| Formula | Space group | System | Functional | Remark | Result | experiment |
|---|---|---|---|---|---|---|
| aluminium orthophosphate | No. 220 | - | r2SCAN+rVV10 | - | theoretical min. direct gap 6.23 eV | - |
| Sr3TiNb2O10 | No. 63 | - | PBEsol | - | ΔEf -3.08 eV atom⁻¹ | - |
| Ca3MgHg4 | No. 229 | - | r2SCAN | - | ρ 7.81 g/cc; signed distance to the hull of all other phases (positive above) 45 meV atom⁻¹; E_coh 1.71 eV atom⁻¹; DOS at the Fermi level 0.52 per eV per atom | - |
| K3Na3(NO2)Br5 | No. 8 | - | r2SCAN | - | ρ 2.82 g/cc; signed distance to the hull of all other phases (positive above) 36 meV atom⁻¹; E_coh 3.24 eV atom⁻¹ | - |
| Na2Tl | No. 164 | - | r2SCAN | - | ρ 4.95 g/cc; signed distance to the hull of all other phases (positive above) 33 meV atom⁻¹; E_coh 1.52 eV atom⁻¹; DOS at the Fermi level 0.31 per eV per atom | - |
| ZrN | P4/nmm | - | derived from VASP (r2SCAN) and from harmonic phonons (PBEsol) | - | PBEsol harmonic phonon heat capacity per unit volume at 298 K 3.02 MJ/(m³·K) | - |
| LiCu3Te2 | R-3m | - | r2SCAN | - | ΔEf -0.29 eV atom⁻¹ | - |
| yttrium vanadate | No. 141 | - | r2SCAN | - | magnetization M 0.00 μB/atom | - |
| BaCa2F6 | Immm | - | HSE06 | - | magnetization M 0.00 μB/atom | - |
| LiRh2As | No. 225 | - | r2SCAN | - | r2SCAN plasma frequency 4.00 eV; ρ(300 K) for 8 nm × 8 nm wire from r2SCAN 54.3 μΩ cm; phonon-limited resistivity at 77 K from the Ziman formula (r2SCAN) 2.73 μΩ cm; temperature coefficient of resistivity (TCR) due to electron-phonon scattering at 300 K, calculated with r2SCAN 0.36 % per K; Drude relaxation time at 300 K (r2SCAN) 18.2 fs; resistivity ratio of the least conductive to the most conductive direction at the r2SCAN level 1 | - |
| AuTe2Br | No. 63 | - | isotropic Eliashberg theory in PBEsol | - | superconducting critical temperature Tc from the isotropic Eliashberg equations 0.0 K | - |
| WTcIr2 | No. 25 | compare: structure | LDA against the same structure | - | total energy in the local density approximation minus that of the lower structure in the attempt's report 23 meV atom⁻¹ | - |
| CsAgI2 | No. 36 | - | r2SCAN | - | ΔEf -1.05 eV atom⁻¹ | - |
| NbSbO4 | No. 52 | - | r2SCAN | - | theoretical min. direct gap 3.03 eV | NbSbO4 (Pna21): band gap 3.12 eV (powder) |
| Nb8MoC8 | No. 162 | - | PBEsol | - | ρ 7.92 g/cc; DOS at the Fermi level 0.50 per eV per atom | - |
| SrCu2SnSe4 | Ama2 | - | HSE06 | - | theoretical min. direct gap 1.47 eV | - |
| CaMgPd | Pnma | - | r2SCAN | - | current spin polarization (I_maj − I_min)/(I_maj + I_min) 0.0 %; maximum-to-minimum plasma frequency ratio 1.15 | - |
| RbCuH2 | No. 71 | temperature: 600, bands: hse06, doping: 21 | Boltzmann transport at a constant relaxation time (r2SCAN's bands fitted to HSE06's, with spin-orbit coupling) | - | maximum n-type power factor at 600 K (τ = 10 fs) 15.4 μW/(cm K²); n-type PF_max (best axis, 600 K, τ = 10 fs) 22.7 μW/(cm K²); best-to-worst-axis S²σ ratio at 600 K, at the electron concentration that maximises the best-axis S²σ 2.2; Seebeck coefficient at 600 K and a hole concentration of 10²¹ cm⁻³ in the constant relaxation time approximation 116 μV/K; hole conductivity effective mass at p = 10²¹ cm⁻³ and 600 K 1.31 m_0; Fermi surface complexity factor at a hole concentration of 10²¹ cm⁻³ and 600 K 2.1 | - |
| zinc-blende GaP | F-43m | - | r2SCAN | - | atomic volume 20.3 Å³/atom | volume 20.24 Å³/atom (diffraction) |
| Cd2(SO4)S | No. 122 | - | r2SCAN | - | conduction-band effective mass 0.39 m_0 | - |
| Li3ScSb2 | No. 164 | element: Sb | PBEsol, harmonic | - | lowest Γ-point optical phonon frequency (PBEsol, negative if imaginary) 97 cm-1; PBEsol wavenumber of the highest mode at q = 0 with no LO-TO correction 420 cm-1; minimum phonon wavenumber over wave vectors that double the unit cell (DFT-PBEsol, negative when imaginary) 55 cm-1; largest imaginary phonon frequency from PBEsol (shown as negative, 0 if none) 0 cm-1; maximum phonon frequency (PBEsol) 430 cm-1; mean vibrational frequency calculated with the PBEsol functional 221 cm-1 | - |
| CuAlSn2P4 | No. 82 | gap: HSE06, wavelength: 589, thickness: 100 | r2SCAN with independent particles and HSE06's gap | - | spread of the absorption onset energy E_onset between polarisations 0.09 eV; optical absorption coefficient α at 589 nm 6.10 per μm; theoretical maximum solar cell efficiency for a film 100 nm thick 19.5 %; ε∞ (IPA) 10.99 | - |
| Y2Cu2In | No. 127 | - | r2SCAN, for the best-conducting or the mean polarisation | above a zero of ε1 at 2.13 eV that is too damped to count | ħω_p of the lowest plasmon (most conductive polarisation or polarisation average) 13.08 eV | - |
| Ba2SiAs4 | No. 122 | - | r2SCAN | - | magnetization M 0.00 μB/atom | - |